First-principles data

orthorhombic bismuth selenoiodide (BiSeI) in Pnma, no. 62; DFT (LDA) (remark: doubtful: it includes the strain energy of another functional's geometry); energy of formation: -0.55 eV per atom [expt.: formation enthalpy = -103 kJ/mol (at 298 K, by electromotive force measurements)]
Mg3Sc in Pm-3m, (111) surface, 7.8 Å film; DFT-PBEsol; density of states within about 0.2 eV of the Fermi level: 1.000 states/eV per atom
rhombohedral MgSi2 in R-3m, no. 166, V_Mg⁰, 48-atom cell, Mg-rich growth conditions; MACE-MPA-0 (machine-learned potential); defect formation energy: 0.66 eV
monoclinic CdMg3O4 in C2/m, no. 12, (010) facet, d_slab = 7.7 Å; DFT-PBE; ionization potential: 4.60 eV
trigonal Al2InP3 in P3m1, no. 156, (11-20) facet, d_slab = 4.0 Å; DFT-PBE; electron affinity: 3.69 eV
tetragonal sodium iron arsenide (NaFeAs) in P4/nmm, no. 129, Hf_Na, substitution level 1/8; DFT-PBE; lattice constant a: 3.943 Å; lattice constant c: 6.872 Å; mean distance from the doped site to its 9 nearest neighbours: 2.767 Å; change in volume per atom: -2.129 %
monoclinic AlGaLi2O4 in C2/m, no. 12, (010) facet, d_slab = 5.7 Å; PBE+D3; calculated smallest direct gap: 3.086 eV
cubic indium nitride; DFT-PBE; volume: 16.1 Å³ per atom [expt.: InN (P63mc): volume = 15.39 Å³/atom (diffraction)]
monoclinic Bi2Sb2Se3Te3 in Cm, no. 8, V_Se⁰ (site 2 of 3), 30 atoms/cell; r²SCAN+D3(BJ); mean outward shift of the defect site's first shell of neighbours: -0.112 Å; largest shift of a host atom: 0.594 Å
monoclinic nickel chromate (NiCrO4) in C2/m, no. 12, isolated sheet, 2 ML; DFT (LDA); net moment: 0.32 μB per atom
Ti2AgLi in P4mm; r²SCAN+D3(BJ)-ATM+SOC; density of states within about 0.4 eV of the Fermi level: 0.509 states/eV per atom
rock salt lanthanum antimonide in Fm-3m, no. 225, (001) facet, d_slab = 9.7 Å; MACE-MPA-0 (machine-learned potential); surface energy: 0.48 J/m²